Computed values

orthorhombic Ca$_{3}$TaN$_{3}$(001) surface [Cmcm], 10.2 Å thick film by HISS => electron affinity 2.17 eV
wolframite-type MgMoO4 [P2/c], (110) surface, 7.2 Å film by r2SCAN+rVV10 => electron affinity 4.26 eV
monoclinic CsNaMgO$_{2}$(001) surface [C2/c], 9.7 Å thick film by hybrid DFT (HSE06) => electron affinity 1.19 eV
SbSeCl, Br-for-Cl substitution in a sheet, on 1 of 12 sublattice sites by hybrid DFT (HSE06) (remark: doubtful) => electron affinity 4.38 eV
SnGeSSe [P21/m], sheet, 2 layers by DFT (LDA) => electron affinity 4.09 eV
tetragonal BaMgBiF(100) surface [P4/nmm], 11.6 Å thick film by hybrid DFT (HSE06) => electron affinity 2.38 eV
Sr2AgO2Br [R-3m], (11-20) surface, 8.0 Å film by DFT (PBEsol) => electron affinity 1.74 eV
monoclinic BiAlTe$_{3}$(010) surface [P2$_{1}$/m], 16.6 Å thick film by MS0 => electron affinity 4.20 eV
hexagonal ordered Li$_{3}$As$_{0.5}$Sb$_{0.5}$(11-20) surface [P-6m2], 9.0 Å thick film by DFT (r2SCAN) => electron affinity 2.96 eV
ZrTi$_{2}$SnSe$_{8}$, neutral Ti monovacancy in a sheet, 24-atom host supercell by DFT (LDA) => electron affinity 5.81 eV
orthorhombic GaAlAsSb(010) surface [Pmc2$_{1}$], 21.6 Å thick film by TASK => electron affinity 3.84 eV
orthorhombic MgCu$_{2}$SiS$_{2}$Se$_{2}$(110) surface [Fmm2], 8.3 Å thick film by N12-SX => electron affinity 4.06 eV
tetragonal CdSe (cadmium selenide) [P4$_{2}$/mnm], (110) surface plane, 7.9 Å thick film by DFT (r2SCAN) => electron affinity 4.30 eV; vs measured: CdSe (P63mc): electron affinity 4.87 eV (photoemission ionisation energy minus band gap)
tetragonal CdAs$_{2}$ (cadmium diarsenide) [P4$_{1}$2$_{1}$2], (001) surface plane, 15.4 Å thick film by r2SCAN+D3(BJ) => electron affinity 3.34 eV
orthorhombic Cs$_{2}$RbMnO$_{4}$(100) surface [Imm2], 9.4 Å thick film by r2SCAN+rVV10 => electron affinity 1.66 eV
BaO [P63/mmc], (10-10) surface, 15.6 Å film by r2SCAN+D3(BJ)-ATM => electron affinity 0.81 eV; vs measured: BaO (Fm-3m): electron affinity 0.6 eV (approximate, oxide cathode, photoemission and absorption thresholds)
trigonal ScPbIO$_{6}$(11-20) surface [P312], 10.7 Å thick film by mBEEF => electron affinity 5.05 eV
rhombohedral ZnPbF$_{6}$(10-10) surface [R-3], 4.6 Å thick film by DFT (PBEsol) => electron affinity 8.11 eV
tetragonal Li$_{2}$BaGeO$_{4}$(100) surface [I-42m], 13.4 Å thick film by BEEF-vdW => electron affinity 3.22 eV
RaSr2F6 [I4/mmm], (100) surface, 6.3 Å film by HSE12 => electron affinity 0.69 eV
monoclinic InTaOBr$_{4}$ [C2], 2D form, 1 ML by TASK => electron affinity 4.76 eV
MgHg2S3 [Cmc21], (100) surface, 12.3 Å film by HSE12 => electron affinity 4.13 eV
ScPS$_{4}$ (scandium thiophosphate), Sn-for-Sc substitution in a sheet, on 1 of 6 sublattice sites by DFT (PBEsol) => electron affinity 5.55 eV
orthorhombic MgHg$_{2}$SSe$_{2}$(110) surface [Cmc2$_{1}$], 12.6 Å thick film by mTASK => electron affinity 3.64 eV
LiZrRhPb [F-43m], (110) surface, 9.2 Å film by HISS+SOC => electron affinity 2.90 eV
BaScCuSe3 [P21/m], (010) surface, 4.0 Å film by DFT (PBEsol) => electron affinity 3.00 eV
CdI$_{2}$ (cadmium iodide), Hg-for-Cd substitution in a sheet, on 1 of 16 sublattice sites by AM05 => electron affinity 3.98 eV
orthorhombic CdSnSCl2 [Cmcm], two-dimensional crystal, 1 ML by DFT (LDA) => electron affinity 3.49 eV
CaOBr, Te substituting for Br in a sheet, 1 in 8 by hybrid DFT (HSE06) (remark: doubtful) => electron affinity 5.79 eV
orthorhombic NaCaClBr$_{2}$(100) surface [Cmcm], 4.1 Å thick film by WC => electron affinity 2.64 eV
GaSF, neutral Ga monovacancy in a sheet, 48-atom host supercell by HSE12s (remark: doubtful) => electron affinity 5.79 eV
CsNa2H2F [Immm], (010) surface, 6.9 Å film by DFT (r2SCAN) => electron affinity 0.44 eV